a calculation of effective masses (r²SCAN on HSE06's structure, without spin-orbit coupling) predicts that zinc metagermanate ilmenite has an energy separation between the VBM and the opposite-spin valence band edge of 0.00 eV.
a calculation of effective masses (r²SCAN on HSE06's structure, without spin-orbit coupling) gives chalcopyrite FeAgSe2 a direction-averaged hole mass of 0.87 mₑ, a smallest principal effective mass of holes of 0.80 mₑ, a largest principal effective mass of holes of 1.06 mₑ, a density of states effective mass of holes m_dh of 1.35 mₑ, a splitting between the top two valence bands at the VBM of 0.14 eV and a closest approach in energy of the top valence band to the next lower band around the VBM of 0.05 eV.
r2SCAN gives YTeCl (#129) a net magnetic moment μ of 0.00 μB/atom.
r²SCAN+rVV10 gives WCd2S4Br2 (#8) a cell volume per atom of 25.0 Å³/atom.
HSE06 predicts that InBO2 (#4) has a calculated smallest direct gap of 2.92 eV.
PBEsol predicts that LiNiH3 (Pm-3m) has a ρ(300 K) for 8 nm × 8 nm wire of 9.6 μΩ·cm.
r²SCAN, of the electrons alone, at long wavelengths gives rubidium germanium bromide (#33) a birefringence δ of 0.052 and a real part of the refractive index of 2.015.
r2SCAN predicts that CaGeF6 (#148) has a formation energy from the elements of -3.30 eV per atom.
r²SCAN+rVV10 gives bismuth monoxide (#164) a density of 9.21 g/cm^3 and a cohesive energy of 3.71 eV per atom.
r²SCAN+rVV10 predicts that SrLi2Na2P2 (#166) has a density of 2.41 g/cm^3, an energy above the convex hull of competing phases of 6 meV atom⁻¹ and a cohesive energy of 2.90 eV per atom.
optB86b-vdW gives CCl4 (P-43m) a net magnetic moment μ of 0.00 μB/atom.
phonons alone in PBEsol, at 300 K predicts that KBa2Ge2Cl (Cmmm) has a 300 K mean free path of conduction electrons of 11.7 nm.
derived from HSE06 and from r²SCAN's bands fitted to HSE06's (with spin-orbit coupling) gives Cd2AgLuTe4 (#121) (temperature: 300, bands: hse06, carriers: electrons, doping: 19) a calculated band gap including spin-orbit coupling of 2.09 eV.
r2SCAN predicts that Zn3AgSr2 (#44) has a solar absorptance α_s (flat surface) of 26 %, a −Re(ε)/Im(ε) at a wavelength of 300 nm of 0.11, a spectral reflectance at 300 nm of 27 % and a light transmittance τ_v of a layer of thickness 10 nm under daylight illumination of 46 %.
Measurements on TlSbS2 (P-1) find an electronic permittivity of 10.732 (300 K, refractive index dispersion). r2SCAN gives thallium antimony sulfide (#15) a clamped-ion dielectric permittivity ε(∞) of 9.16.
r²SCAN+rVV10 predicts that PdMo3Nb4 (#229) has a formation energy from the elements of -0.14 eV per atom.
r²SCAN+rVV10, from the Fermi surface gives Rh3PbB2 (P6/mmm) a mean plasma frequency of 3.83 eV.
isotropic Eliashberg theory in PBEsol predicts that HfZrB2 (Amm2) has a superconducting transition temperature from isotropic Eliashberg theory of 0.7 K.
r2SCAN predicts that Sc2GeO (#166) has a cell volume per atom of 15.1 Å³/atom.
r²SCAN+rVV10 predicts that LaRuRhSi2 (I-4m2) has a cell volume per atom of 17.6 Å³/atom.
When CsTe2O6 (R-3m) is measured, the volume is 15.51 Å³/atom (110 K, diffraction). r2SCAN gives CsTe2O6 (#166) a cell volume per atom of 15.8 Å³/atom.
r2SCAN gives NiAs-type niobium monosulfide a net magnetic moment μ of 0.00 μB/atom.
r²SCAN+rVV10 gives NaCs2SbS4 (#121) a total (electronic + ionic) dielectric constant of 6.7.
HSE06 gives HfNF (#14) a cell volume per atom of 12.5 Å³/atom.
r²SCAN+rVV10 predicts that SnSr3S4 (#221) has a largest principal effective mass of holes of 0.08 mₑ, a splitting between the top two valence bands at the VBM of 2.51 eV, a minimum CB to CB+1 separation ΔE_min around the CBM of 0.00 eV, a closest approach in energy of the top valence band to the next lower band around the VBM of 2.42 eV and a mean effective mass m* of the heavier charge carrier of 0.24 mₑ.
r2SCAN gives K3YB2O6 (#164) a net magnetic moment μ of 0.00 μB/atom.
PBE predicts that NiLiN (#187) has a calculated band gap of 0.00 eV.
r²SCAN, averaged at 300 K gives AuCuCl4 (#15) a direction-averaged hole mass of 3.48 mₑ.
a symmetry test for piezoelectricity gives Ba2H3I (#164) a maximum shear piezoelectric coefficient of 0.0 pC/N.
Experiment gives OsO2 (P42/mnm) a volume of 10.75 Å³/atom (diffraction). r2SCAN gives OsO2 (Pa-3) a cell volume per atom of 9.7 Å³/atom.
When TeO2 (P41212) is measured, the volume is 14.70 Å³/atom (diffraction). r2SCAN gives tellurium dioxide (#60) a cell volume per atom of 17.8 Å³/atom.
r²SCAN+rVV10 gives BaGe3 (#194) a cell volume per atom of 25.5 Å³/atom.